Computed values

Experiment gives TiSe2 (hexagonal layered, charge density wave state, P-3m1) a Debye temperature of 209 K (ceramic, calorimetric, low-temperature heat capacity fit). PET-OMAD-S (machine-learned potential) gives TiSe2 in Fd-3m an isotropic aggregate V_P of 3.857 km s⁻¹, a shear sound speed (polycrystalline) of 2.159 km s⁻¹ and a Debye temperature derived from elastic moduli of 259.7 K.

DFT (PBEsol) gives TiPtZn in Cmcm an isotropic aggregate V_P of 4.668 km s⁻¹, a shear sound speed (polycrystalline) of 2.177 km s⁻¹ and a Debye temperature derived from elastic moduli of 295.4 K.

r2SCAN meta-GGA gives B20 RhSi an isotropic aggregate V_P of 6.638 km s⁻¹, a shear sound speed (polycrystalline) of 3.354 km s⁻¹ and a Debye temperature derived from elastic moduli of 477.8 K.

DFT (PBEsol) predicts that ordered Cs0.5K0.5MgSb0.5As0.5 in Imm2 has an isotropic aggregate V_P of 3.161 km s⁻¹, a shear sound speed (polycrystalline) of 1.867 km s⁻¹ and a Debye temperature derived from elastic moduli of 194.9 K.

DFT (PBEsol) predicts that HfFeIrAl in F-43m has an isotropic aggregate V_P of 5.323 km s⁻¹, a shear sound speed (polycrystalline) of 2.979 km s⁻¹ and a Debye temperature derived from elastic moduli of 406.5 K.

HSE06 hybrid DFT gives Sr6Mg3ZnCu2 in Cmmm an isotropic aggregate V_P of 3.368 km s⁻¹, a shear sound speed (polycrystalline) of 1.874 km s⁻¹ and a Debye temperature derived from elastic moduli of 194.3 K.

DFT (PBEsol) gives ordered LiNi2As0.5P1.5 in Amm2 an isotropic aggregate V_P of 5.718 km s⁻¹, a shear sound speed (polycrystalline) of 2.634 km s⁻¹ and a Debye temperature derived from elastic moduli of 373.9 K.

MACE-MPA-0 (machine-learned potential) predicts that Cs2LaAgBr6 in Fm-3m has an isotropic aggregate V_P of 2.585 km s⁻¹, a shear sound speed (polycrystalline) of 1.253 km s⁻¹ and a Debye temperature derived from elastic moduli of 123.1 K.